At the r²SCAN+D3 level, Ba2V2Te2O11 (space group P21/m) shows a formation energy per atom of -2.4 eV per atom.
At the revPBE+D3 level, PdCrO2 (space group R-3m) shows a formation energy per atom of -1.3 eV per atom.
At the BLYP level, strontium magnesium fluoride (space group P2_1, No. 4) shows a formation energy per atom of -3.9 eV per atom.
Measurements on VCl3 (R-3) find a formation enthalpy of -580.8 kJ/mol (298 K, standard value quoted from the CRC Handbook). According to r2SCAN, vanadium(III) chloride (space group R-3, No. 148) has a formation energy per atom of -1.6 eV per atom.
According to BEEF-vdW, NaOsO3 (space group Pnma) has a formation energy per atom of -1.3 eV per atom.
In experiments on FeWO4 (P2/c), the formation enthalpy is -276 kcal/mol (298 K). According to r²SCAN+D4, ferberite (iron tungstate) (space group P2/c, No. 13) has a formation energy per atom of -2.1 eV per atom.
At the PBE+D3 level, EuMg2Sb2 (space group P-3m1, No. 164) shows a formation energy per atom of -0.7 eV per atom.
According to HSE06, NaInSe2 (space group R-3m, No. 166) has a formation energy per atom of -0.9 eV per atom.